Ag₂HgGeSe₂Te₂ [Fmm2, orthorhombic] / PBEsol / average volume per atom: 28.5 Å³ per atom
ZrWTiN2 [Cc] / r2SCAN / average volume per atom: 12.2 Å³ per atom
Nb₃VCN₂ [Immm, orthorhombic] / r2SCAN / average volume per atom: 11.5 Å³ per atom
thallium bismuth sulfide (TlBiS₂) [R3̄m, rhombohedral], at 1 GPa / LDA / average volume per atom: 24.8 Å³ per atom [experiment: TlBiS2 (R-3m) at ambient pressure: volume = 26.59 Å³/atom (295 K, diffraction)]
MnP-type VS, -1% biaxial strain in the (001) plane / CHGNet 0.3.0 (machine-learned potential) / average volume per atom: 13.4 Å³ per atom [experiment: unstrained VS (Pnma): volume = 14.11 Å³/atom (diffraction)]
Nb2VMo [F-43m] / PBEsol / average volume per atom: 15.7 Å³ per atom
ordered CuSnAs₁.₅Sb₀.₅ [C2, monoclinic] / PBEsol / average volume per atom: 24.7 Å³ per atom
MoPt2 [I4/mmm] / rev-vdW-DF2 / average volume per atom: 15.6 Å³ per atom [experiment: MoPt2 (Immm): volume = 14.77 Å³/atom (diffraction)]
Sb₂Al₃P₅ [I4̄m2, tetragonal], at 3 GPa / PBEsol / average volume per atom: 22.2 Å³ per atom
CsHF [C2/m, monoclinic] / r2SCAN (remark: doubtful) / average volume per atom: 23.6 Å³ per atom
InAl3P2As2 [R3m] / r2SCAN / average volume per atom: 23.0 Å³ per atom
SnC7Si4 [P1] / r2SCAN / average volume per atom: 12.8 Å³ per atom
Na₂NbO₃F [I4mm, tetragonal] / SevenNet-0 (machine-learned potential) / average volume per atom: 13.9 Å³ per atom
ordered AlAs₀.₄Sb₀.₆ [I4̄m2, tetragonal], +1% biaxial strain in the (001) plane / PET-OMAD-S+D3(BJ) (machine-learned potential) / average volume per atom: 25.9 Å³ per atom
V₄In₂CO [P3̄m1, trigonal] / HISS / average volume per atom: 13.3 Å³ per atom
MgSeO₄ [Pmn2₁, orthorhombic] / PBEsol / average volume per atom: 11.8 Å³ per atom
ordered Hg₀.₇₅Zn₀.₂₅Se₀.₅Te₀.₅ [Pmm2, orthorhombic] / Stillinger-Weber (force field) / average volume per atom: 29.4 Å³ per atom
WMoRu6 [P-6m2] / r2SCAN+D3(BJ)+SOC / average volume per atom: 13.9 Å³ per atom
SrC₂-II / optB88-vdW / average volume per atom: 19.2 Å³ per atom [experiment: volume = 19.25 Å³/atom (diffraction)]
Ti-Ir-Ag compound Ti₄IrAg [P4/mmm, tetragonal] / r2SCAN-L / average volume per atom: 16.4 Å³ per atom
ordered In₀.₈Al₀.₂P [I4̄m2, tetragonal] / PBEsol / average volume per atom: 24.3 Å³ per atom
Zr-Ti-Al compound ZrTi₂Al₄ [I4/mmm, tetragonal] / HSE06 / average volume per atom: 17.1 Å³ per atom
Fr₂CuAgSO₃ [Cm, monoclinic] / HISS / average volume per atom: 27.8 Å³ per atom
gold zinc chloride (Au₂ZnCl₄) [I4̄, tetragonal] / TM (remark: doubtful: it relaxed to a cell whose proportions differ from the given one's by over 8%) / average volume per atom: 23.1 Å³ per atom